Computed values

BLYP+D3(BJ) run on zinc-blende AlP in F-43m, -0.75% uniaxial strain along [001] finished: V/N = 20.4 Å3/atom
PBE0 run on MoW3O12 in Pmm2, No. 25 finished: calculated smallest valence-to-conduction band gap at the same k-point = 2.189 eV
Stillinger-Weber (force field) run on Hg2CdSeTe2 in P3m1, No. 156 finished: lowest q = 0 optical phonon frequency ν_opt (minus sign if imaginary) = 36.66 1/cm
rSCAN run on calcite-type vanadium borate, ferromagnetic order finished: total magnetic moment per atom = 0.40 μB per atom; vs measured: VBO3 (R-3c): saturation moment per atom = 0.362 μB (single crystal, static magnetisation)
PBE+U run on Mn2Ti2SrO9 in Pmmn, No. 59 finished: unit-cell parameter a = 3.788 angstrom, length of lattice vector b = 14.35 angstrom, cell length c = 6.189 angstrom
DFT (PBE) run on NaNbO3 (sodium niobate) in R3m, No. 160, (11-20)-plane biaxial strain: +2.4% finished: cell length c = 7.139 angstrom, D_calc = 4.135 g cm⁻³, mean NN distance = 2.009 angstrom, shortest Na–neighbor distance in the first coordination shell = 2.515 angstrom, largest Na–ligand distance in the first coordination shell = 2.595 angstrom, strain perpendicular to the (11-20) plane = -1.733 %; vs measured: unstrained NaNbO3 (orthorhombic, Pbcm): density = 4.55 g/cm³
HSE06 hybrid DFT run on GeSi3 in Pmm2, No. 25 finished: calculated VBM–CBM gap = 1.04 eV
SevenNet-0 (machine-learned potential) run on V2NbTaO10 in P4, No. 75 finished: G_H = 40.46 GPa, E_Hill = 105.7 GPa, elastic tensor component C11 = 192.7 GPa, elastic tensor component C12 = 60.16 GPa, elastic tensor component C13 = 56.61 GPa, elastic tensor component C33 = 112.1 GPa
PET-MAD-S 1.6 (machine-learned potential) run on SiGe5Sb8 in Pm, No. 6 finished: lowest q = 0 optical phonon frequency ν_opt (minus sign if imaginary) = -38.22 1/cm
DFT-LDA run on Ge3Sn2Se2Te3 in I4mm, No. 107, at 2 GPa finished: V/N = 25.3 Å3/atom
DFT (PBEsol) run on Mo2W in Fmmm, No. 69, uniaxially strained by -1% along [001] finished: electronic DOS in a window of about ±0.2 eV centered on the Fermi energy = 0.541 states/eV per atom, mean carrier speed at the Fermi energy = 7.757 10⁵ m/s, strain energy = 1.634 meV atom⁻¹, σ_uniaxial (tensile > 0) = -3.289 GPa
DFT (PBEsol) run on AlFeMnAs in P21, No. 4, uniaxially strained by +2% along [100] finished: calculated VBM–CBM gap = 0.00 eV
GFN1-xTB (tight binding) run on Mo2S3Se in P3m1, No. 156 (remark: doubtful: it relaxed to a cell whose proportions differ from the given one's by over 8%) finished: V/N = 18.5 Å3/atom
DFT (PBEsol) run on L12 Pd3Y in Pm-3m, No. 221 finished: ΔE_f = -0.86 eV/atom; vs measured: formation enthalpy = -316 kJ/mol (give or take 0.067, by direct synthesis calorimetry)
DFT-LDA run on PbCd3Se4 in Cm finished: ΔE_f = -0.45 eV/atom
MACE-MPA-0 (machine-learned potential) run on SnSiO4 in Ima2, No. 46 (remark: without LO-TO splitting) finished: highest Γ-point phonon frequency = 1047 1/cm
DFT (PBEsol) run on Hf5P5O2 in C2/m, No. 12 finished: P-site bond distance averaged over the first neighbor shell = 2.596 angstrom
MACE-MPA-0 (machine-learned potential) run on Pt6Co5Fe in Cmmm, No. 65, (001)-plane biaxial strain: +1.5% finished: V/N = 13.9 Å3/atom
LAK run on HfTa4C5 in Immm finished: electronic DOS in a window of about ±0.2 eV centered on the Fermi energy = 0.244 states/eV per atom
SevenNet-l3i5 (machine-learned potential) run on NiCo2Fe in P4/mmm, No. 123 finished: lowest q = 0 optical phonon frequency ν_opt (minus sign if imaginary) = 154.1 1/cm
rigid-ion Morse (force field) run on TiMg2SiO6 in R3, No. 146, (10-10)-plane biaxial strain: +1.6% finished: strain energy = 4.781 meV atom⁻¹, direction-averaged in-plane stress σ_ip (positive for tension) = 4.646 GPa
DFT (PBEsol) run on AlScB2N4 in Pm, No. 6, uniaxially strained by -3% along [001] finished: largest B–ligand distance in the first coordination shell = 1.744 angstrom, mean ε_trans = 1.067 %
MACE-MPA-0 (machine-learned potential) run on Hf2SrBaO6 in Fm-3m, No. 225 finished: ΔE_f = -3.52 eV/atom
DFT (PBEsol) run on C49 zirconium disilicide, (001)-plane biaxial strain: +1% finished: largest Si–ligand distance in the first coordination shell = 2.983 angstrom, strain perpendicular to the (001) plane = -0.567 %
DFT (PBE) run on ZnPtMn2 in P4mm, No. 99 (remark: not the ground state) finished: D_calc = 10.86 g cm⁻³, mean NN distance = 2.641 angstrom, unit-cell parameter a = 2.901 angstrom, cell length c = 6.729 angstrom, average of the 14 shortest interatomic distances from the Mn site = 2.819 angstrom
DFT (PBE) run on HfSn3S8 in R-3m finished: V/N = 24.3 Å3/atom
DFT (PBE) run on chalcopyrite zinc germanium arsenide in I-42d, No. 122, uniaxially strained by -3% along [001] finished: mean ε_trans = 0.991 %
DFT (PBEsol) run on Hg6SeS2Te3 in P31m, No. 157, biaxially strained by -2.25% in the (10-10) plane, cell otherwise fixed finished: direction-averaged in-plane stress σ_ip (positive for tension) = -2.563 GPa
MACE-MPA-0 (machine-learned potential) run on BiNaTe2 in Fdd2, No. 43 finished: ΔE_f = -0.53 eV/atom
DFT (PBEsol) run on NbInC2 in P63mc, No. 186, (0001)-plane biaxial strain: -4.5% finished: strain perpendicular to the (0001) plane = 4.676 %
r2SCAN meta-GGA run on FeCu3 in Fm-3m, No. 225 finished: electronic DOS in a window of about ±0.2 eV centered on the Fermi energy = 0.521 states/eV per atom, mean carrier speed at the Fermi energy = 5.144 10⁵ m/s, spin polarisation in the vicinity of the Fermi level = -45.71 %, largest single-site spin moment (m_max) = 3.086 μ_B
DFT-LDA run on Al3BSb4 in R3m, No. 160 finished: D_calc = 4.620 g cm⁻³, mean NN distance = 2.505 angstrom, unit-cell parameter a = 4.167 angstrom, cell length c = 41.49 angstrom, Sb-site bond distance averaged over the first neighbor shell = 2.561 angstrom